Computed values

DFT-PBE run on AsIn₅N₂P₂ (No. 8) finished: computed energy band gap = 0.00 eV
WC run on S₂Ti (No. 164), +0.75% uniaxial strain parallel to [112̄0] finished: computed energy band gap = 0.00 eV [experiment: unstrained S2Ti (CdI2 type, P-3m1): band gap = 0.3 eV (single crystal)]
LDA (VWN) run on MnVZr (No. 74) finished: computed energy band gap = 0.00 eV
revPBE run on ordered Ge₀.₅Si₀.₅O₂ (No. 82), +0.75% biaxial strain parallel to (110) finished: computed energy band gap = 4.53 eV
HSE06@PBE run on SeTeW (No. 187) finished: computed energy band gap = 1.14 eV
DFT (LDA) run on CrPCl (P-6m2), at 2 GPa finished: computed energy band gap = 0.00 eV
GW (G0W0@PBEsol) run on cubic BaZrO3 (Pm-3m), +0.75% biaxial strain in the (001) plane finished: computed energy band gap = 4.75 eV [experiment: unstrained BaZrO3 (cubic perovskite, Pm-3m): band gap = 4.74 eV (UV-visible transmittance)]
HSE06@PBE run on α-quartz SiO2 (P3221), at 5 GPa finished: computed energy band gap = 7.89 eV [experiment: SiO2 (quartz, P3121) at ambient pressure: band gap = 9.0 eV (approximate)]
HSEsol run on Ge₂Sb₂Se₅ (No. 8) finished: computed energy band gap = 0.20 eV
MS2 run on Pt₃Se₅Te (No. 156), +4.5% biaxial strain parallel to (0001) finished: computed energy band gap = 0.00 eV
HSE06@PBE run on ordered Zn₀.₂₅Cd₀.₇₅S (No. 8), +3% uniaxial deformation along [001], cell otherwise fixed finished: computed energy band gap = 2.17 eV
DFT-PBE run on ordered MgS₀.₂₅Te₀.₇₅ (No. 115), +1.5% biaxial strain parallel to (001) finished: computed energy band gap = 2.12 eV